{"compound": "tetragonal CrSi (001)", "space_group": "P4/nmm", "system": "10.3 Å thick", "method": "PBEsol", "density of states within about 0.2 eV of the Fermi energy [states/eV per atom]": 0.731, "spin polarization around the Fermi energy [%]": -20.81, "highest spin magnetic moment among all atomic sites [Bohr magnetons]": 1.975}
{"compound": "orthorhombic FeAsO4 (100)", "space_group": "Pmn21", "system": "11.6 Å thick", "method": "r2SCAN", "remark": "not the ground state", "total magnetic moment per atom [Bohr magnetons per atom]": 0.83}
{"compound": "GeO", "system": "aluminum incorporated on the germanium sublattice in a sheet, Al doping level: 6.25%", "method": "PBEsol", "remark": "doubtful", "conduction band minimum below the vacuum level [eV]": 3.31}
{"compound": "tetragonal BaHAt", "space_group": "P4/nmm", "system": "neutral hydrogen vacancy, supercell size: 24 atoms", "method": "HSE06", "calculated largest eigenvalue gap in the neighborhood of the Fermi level [eV]": 2.077, "calculated gap between the highest occupied and lowest unoccupied levels [eV]": 1.232, "total spin moment ms of the cell [Bohr magnetons]": 1, "highest spin magnetic moment among all atomic sites [Bohr magnetons]": 0.027}
{"compound": "tetragonal LaNiGe3", "space_group": "I4mm", "system": "antimony incorporated on the germanium sublattice (5-fold site), substitution level 1/15", "method": "r2SCAN", "substitution energy E_sub [eV]": 0.55}
{"compound": "trigonal Mo2PtC", "space_group": "P-3m1", "system": "nitrogen incorporated on the carbon sublattice, substitution level 1/9", "method": "r2SCAN", "lattice parameter a [angstrom]": 2.902, "lattice constant c [angstrom]": 7.080, "average nearest-neighbor distance at the 6-coordinate dopant site [angstrom]": 2.124, "relative change in volume per atom [%]": -0.281}
{"compound": "tetragonal CrPt2Ni", "space_group": "I-4m2", "method": "r2SCAN", "density of states within about 0.4 eV of the Fermi energy [states/eV per atom]": 1.017, "spin polarization around the Fermi energy [%]": -14.73, "highest spin magnetic moment among all atomic sites [Bohr magnetons]": 3.010}
{"compound": "BaIn2O4", "space_group": "P21/m", "experiment": "BaIn2O4 (monoclinic, P21/c): band gap 2.8 eV (powder, diffuse reflectance)", "method": "DSH", "calculated band gap [eV]": 4.88}